DFT results

Crystal	Space group	Case	Theory	Remark	Result	experimental value
Hf2Si	I4/mcm	+2.4% biaxial strain in the (001) plane	DFT-LDA	-	calculated energy gap 0.0 eV	-
PdRh2Zn	I-4m2	-	DFT-LDA	-	electronic density of states near the Fermi level (within about 0.2 eV) 1.008 states/eV per atom; average band velocity magnitude at EF 2.355 10⁵ m/s	-
Be2SnZn2Se5	Imm2	-	GGA-PBEsol	without LO-TO splitting	top zone-centre optical mode 538 cm-1	-
Sc6As3TeSe2	C2/m	-	r2SCAN meta-GGA	-	heat of formation -1.7 eV atom⁻¹	-
ZrTiSnS6	P3m1	on the lattice of ZrTiSnSe6	r2SCAN+D3(BJ)	without LO-TO splitting	top zone-centre optical mode 345 cm-1	-
SrAg5	F-43m	-	r2SCAN meta-GGA	-	heat of formation -0.1 eV atom⁻¹	-
BiSbO4	I4_1/a	-	HISS	without LO-TO splitting	top zone-centre optical mode 778 cm-1	BiSbO4 (C2/c): highest zone-centre phonon = 783 cm⁻¹ (powder, Raman)
Ba3Ta2O8	R-3m	-	r2SCAN meta-GGA	-	lowest zone-center optical phonon frequency (negative if imaginary) -49.09 cm-1	-